At the DFT (PBEsol) level, GeSi<sub>2</sub>O<sub>6</sub> (C222, No. 21) (+1.2% biaxial strain in the (100) plane) (remark: doubtful) shows a directionally averaged hole effective mass (harmonic mean) of 2.700 m0.

At the AM05 level, YGa2AlAs4 (Pm) (remark: doubtful: the gap is so narrow that the bands may be inverted) shows a directionally averaged hole effective mass (harmonic mean) of 0.857 m0.

At the DFT (PBEsol) level, AlGaInN<sub>3</sub> (P3m1, No. 156) (+0.75% biaxial strain in the (0001) plane) shows a directionally averaged hole effective mass (harmonic mean) of 0.474 m0, a strain energy of 1.361 meV/atom and an average in-plane stress (σ<sub>xx</sub> + σ<sub>yy</sub>)/2 (tensile > 0) of 2.467 GPa.

At the revTPSS level, Sc2Se3 (Pnma) (+1% biaxial strain in the (100) plane) shows a directionally averaged hole effective mass (harmonic mean) of 0.506 m0.

At the DFT (PBEsol) level, NbLiO<sub>3</sub> (P2<sub>1</sub>/c, No. 14) (+2% uniaxial strain along [010]) (remark: doubtful) shows a directionally averaged hole effective mass (harmonic mean) of 3.382 m0.

At the GLLB-SC level, Mo<sub>3</sub>WS<sub>6</sub>Se<sub>2</sub> (Pm, No. 6) (-1% uniaxial strain along [010]) shows a directionally averaged hole effective mass (harmonic mean) of 0.801 m0.

At the rev-vdW-DF2 level, ordered Ge<sub>0.5</sub>Sn<sub>0.5</sub>O (P4mm, No. 99) shows a directionally averaged hole effective mass (harmonic mean) of 1.133 m0.

According to DFT (PBE), SnGa<sub>2</sub>Cd<sub>3</sub>O<sub>8</sub> (Cm, No. 8) (+1% biaxial strain in the (100) plane) (remark: doubtful) has a directionally averaged hole effective mass (harmonic mean) of 1.458 m0.

At the DFT (PBEsol) level, K3TaNb2O9 (Cm) (-2% biaxial strain in the (100) plane) (remark: doubtful) shows a directionally averaged hole effective mass (harmonic mean) of 1.500 m0.

According to DFT (PBEsol), ordered In<sub>1.5</sub>Ga<sub>0.5</sub>O<sub>3</sub> (R3, No. 146) (+0.75% biaxial strain in the (0001) plane) (remark: doubtful) has a directionally averaged hole effective mass (harmonic mean) of 3.046 m0.

According to DFT (PBEsol), B6N5P (Cm) has a directionally averaged hole effective mass (harmonic mean) of 0.322 m0, a G<sub>Hill</sub> of 295.8 GPa, a Young's modulus E in the Hill approximation of 676.6 GPa, a Voigt-Reuss-Hill Poisson ratio ν<sub>VRH</sub> of 0.144 and a H<sub>V</sub> (empirical estimate) of 44.67 GPa.

According to DFT (PBE), Ag2SeBr6 (Fm-3m) has a directionally averaged hole effective mass (harmonic mean) of 0.920 m0.

At the rSCAN level, Ba2ZrSnO6 (P4/mmm) (+1% uniaxial strain along [100]) shows a directionally averaged hole effective mass (harmonic mean) of 1.385 m0, a strain energy of 1.059 meV/atom and a uniaxial stress σ (positive in tension) of 2.587 GPa.

According to DFT-LDA, ordered Ge<sub>0.75</sub>Si<sub>0.25</sub>O<sub>2</sub> (P2/m, No. 10) (+1% biaxial strain in the (100) plane) has a directionally averaged hole effective mass (harmonic mean) of 1.291 m0.

According to PBEsol+U, ordered Ge<sub>0.5</sub>Si<sub>0.5</sub>O<sub>2</sub> (P-3m1, No. 164) has a directionally averaged hole effective mass (harmonic mean) of 1.808 m0.

According to DFT (PBE), Ga<sub>2</sub>InBN<sub>4</sub> (Pm, No. 6) has a directionally averaged hole effective mass (harmonic mean) of 0.393 m0.

According to DFT (PBEsol), smithsonite (ZnCO<sub>3</sub>) (R-3c, No. 167) (+3% biaxial strain in the (10-10) plane, other dimensions held) has a directionally averaged hole effective mass (harmonic mean) of 1.642 m0, a strain energy of 11.80 meV/atom and an average in-plane stress (σ<sub>xx</sub> + σ<sub>yy</sub>)/2 (tensile > 0) of 7.030 GPa.

At the r2SCAN meta-GGA level, CrO (P42/mmc) (-1.6% biaxial strain in the (001) plane) (remark: doubtful) shows a directionally averaged hole effective mass (harmonic mean) of 3.420 m0.

At the PBE+D3(BJ) level, ordered WS<sub>1.25</sub>Se<sub>0.75</sub> (Pm, No. 6) (+0.5% biaxial strain in the (001) plane) shows a directionally averaged hole effective mass (harmonic mean) of 0.686 m0, a strain energy of 0.708 meV/atom and an average in-plane stress (σ<sub>xx</sub> + σ<sub>yy</sub>)/2 (tensile > 0) of 1.350 GPa.

According to PBE+U, Zr<sub>3</sub>SnPb<sub>2</sub>O<sub>9</sub> (P-3m1, No. 164) has a directionally averaged hole effective mass (harmonic mean) of 0.505 m0.

According to r2SCAN+D3(BJ), Mo2SSe3 (P-3m1) (-0.75% biaxial strain in the (0001) plane) has a directionally averaged hole effective mass (harmonic mean) of 1.096 m0.

According to PBE+D3(BJ), orthorhombic Sb<sub>2</sub>Se<sub>3</sub> (+3% biaxial strain in the (100) plane, other dimensions held) has a directionally averaged hole effective mass (harmonic mean) of 0.491 m0, a strain energy of 12.85 meV/atom and an average in-plane stress (σ<sub>xx</sub> + σ<sub>yy</sub>)/2 (tensile > 0) of 2.428 GPa.

According to DFT (PBEsol), Cd<sub>5</sub>S<sub>2</sub>Se<sub>2</sub>Te (I-4m2, No. 119) (-3% uniaxial strain along [001]) has a directionally averaged hole effective mass (harmonic mean) of 0.181 m0, a strain energy of 1.774 meV/atom and a uniaxial stress σ (positive in tension) of -0.649 GPa.

Experiment gives unstrained MnO2 (rutile, P42/mnm) an ordered moment of 2.34 μB (for Mn, neutron scattering). According to DFT (PBE), MnO<sub>2</sub> (P4<sub>2</sub>nm, No. 102) (-1% biaxial strain in the (001) plane) has a directionally averaged hole effective mass (harmonic mean) of 2.132 m0, a maximum local spin moment of 2.509 μB, a strain energy of 2.407 meV/atom and an average in-plane stress (σ<sub>xx</sub> + σ<sub>yy</sub>)/2 (tensile > 0) of -3.786 GPa.